[SCAN] orthorhombic MoSi2 [Fmmm, No. 69]: N(E) within ~0.4 eV of E_F = 0.091 states/eV per atom
[GW (G₀W₀@PBEsol)] Tl2Ga2Se2TeS [Fmm2]: calculated band gap = 0.8 eV
[PET-MAD-S 1.6+D3(BJ) (machine-learned potential)] monoclinic Sb4S3Te3 [C2/m, No. 12]: B_0 = 29 GPa
[PBEsol] (1 0 0) orthorhombic Ta2W surface [Fmmm, No. 69], slab thickness = 6.4 Å: work function φ = 4.0 eV
[SevenNet-0 (machine-learned potential)] monoclinic MgCd4HgSe4S2 [Cm, No. 8]: ΔH_f = -0.7 eV atom⁻¹
[r²SCAN] (1 1 0) half-Heusler NiMnSb surface [F-43m, No. 216], slab thickness = 8.2 Å: net magnetic moment μ = 1.3 μ_B/atom
[PBEsol] orthorhombic Nb2AsP [Imm2, No. 44] (remark: doubtful: it includes the strain energy of another functional's geometry): ΔH_f = -0.9 eV atom⁻¹
[r²SCAN+rVV10] rhombohedral MnHfO3 [R3c, No. 161], In incorporated on the Mn sublattice (In_Mn), site fraction 1/8: M_tot per cell = 4 μB, highest spin moment of any atom = 4.008 μB
[PBEsol] (0 0 1) B20 MnSi surface, slab thickness = 8.9 Å: average distance from each atom to its closest neighbor = 2.309 angstrom, slab thickness d between the centres of the outermost atoms = 7.531 angstrom, minimum interatomic distance = 2.271 angstrom
[PBE] (10-10) hexagonal PtPdSi surface [P-62m, No. 189], slab thickness = 11.2 Å: average distance from each atom to its closest neighbor = 2.430 angstrom, slab thickness d between the centres of the outermost atoms = 9.690 angstrom, minimum interatomic distance = 2.351 angstrom
[PBEsol] (0 1 0) monoclinic Hf3ZrN4 surface [C2/m, No. 12], slab thickness = 8.0 Å: work function φ = 3.6 eV
[PBE] (0 0 1) Ge-III surface, H-passivated thin film, t = 5.3 Å (remark: doubtful: it includes the strain energy of another functional's geometry): surface energy γ relative to the bulk crystal and gas-phase H2 = 0.490 J/m2
[PBEsol] γ-SnF2 [P41212], (001) surface, 6.1 Å film: CBM depth below vacuum = 2.8 eV
[r²SCAN+rVV10] SrIn2Al2 [Imm2]: N(E) within ~0.2 eV of E_F = 0.236 states/eV per atom
[r²SCAN] marcasite FeTe2 [Pnnm]: calculated band gap = 0.4 eV; vs experimental value: band gap 0.92 eV (thermal gap)
[r²SCAN] (0 0 1) orthorhombic WMoC surface [P21212, No. 18], slab thickness = 18.1 Å: N(E) within ~0.2 eV of E_F = 0.546 states/eV per atom
[r²SCAN] triclinic Hf7ZrCN7 [P1, No. 1], neutral vacancy on the N sublattice (V_N) (site 1 of 7), periodic cell with 32 atoms: N(E) within ~0.4 eV of E_F = 0.239 states/eV per atom
[LDA] (0 0 1) alpha-cristobalite GeO2 surface [P41212, No. 92], slab thickness = 7.2 Å (remark: doubtful: it includes the strain energy of another functional's geometry): surface formation energy = 1.7 J/m2
[PW91] orthorhombic Na2SrCdSb2 [Pmc21, No. 26] (remark: doubtful: it includes the strain energy of another functional's geometry): ΔH_f = -0.6 eV atom⁻¹
[PBE] (1 1 0) orthorhombic Fe3CoB2 surface [Fmm2, No. 42], slab thickness = 7.2 Å: net magnetic moment μ = 1.2 μ_B/atom
[PBEsol] (1 0 1) tetragonal CuO surface [P42/mmc, No. 131], slab thickness = 7.6 Å: average distance from each atom to its closest neighbor = 1.867 angstrom, slab thickness d between the centres of the outermost atoms = 6.110 angstrom, minimum interatomic distance = 1.830 angstrom
[PBE] cubic KBiF6 [Ia-3, No. 206], neutral vacancy on the Bi sublattice (V_Bi), 32-atom supercell, referenced to the pure elements (remark: doubtful): defect formation energy = 14.8 eV
[revPBE] monoclinic YNbO4 [P21, No. 4], neutral vacancy on the O sublattice (V_O) (site 1 of 4), periodic cell with 24 atoms: calculated largest eigenvalue gap in the neighborhood of the Fermi level = 2.666 eV, calculated occupied-unoccupied gap = 0.159 eV; vs experimental value: YNbO4 (C2/c): optical gap 4.4 eV (at an unstated temperature, from Tauc plots of transmittance, on a single crystal)
[SevenNet-l3i5+D3(BJ) (machine-learned potential)] orthorhombic CdAs [Pbca, No. 61]: ΔH_f = -0.1 eV atom⁻¹
[PET-OMat-S (machine-learned potential)] tetragonal HfZrSe4 [I-4m2, No. 119]: ΔH_f = -1.2 eV atom⁻¹
[HSE06@PBE] (1 1 1) cubic Cs2PtI6 surface [Fm-3m, No. 225], slab thickness = 6.5 Å: ionization energy = 6.1 eV
[RPBE] tetragonal RuRhAl2 [P4/mmm, No. 123] (remark: doubtful): N(E) within ~0.4 eV of E_F = 0.414 states/eV per atom
[LDA] CuAu-type InGaP2: volume = 22 Å³ per atom
[PET-OMat-S (machine-learned potential)] rock salt YbS [Fm-3m, No. 225]: largest normal-mode wavenumber at the simulation cell's Brillouin-zone center = 279.6 1/cm
[PET-OMAD-S (machine-learned potential)] YPbPSe [P4/mmm], neutral Y interstitial, 32-atom cell, from the pure elements: defect formation energy = 1.5 eV
[PBEsol] cubic TiFeSb [F-43m, No. 216]: a-axis lattice constant = 5.874 angstrom, density ρ = 7.388 g/cm3, average distance from each atom to its closest neighbor = 2.544 angstrom, minimum interatomic distance = 2.544 angstrom
[PET-OMAD-S (machine-learned potential)] monoclinic IrPt3Si4 [Pm, No. 6]: Voigt–Reuss–Hill shear modulus = 78.18 GPa, E_VRH = 207.2 GPa, polycrystalline Poisson's ratio ν (Hill average) = 0.325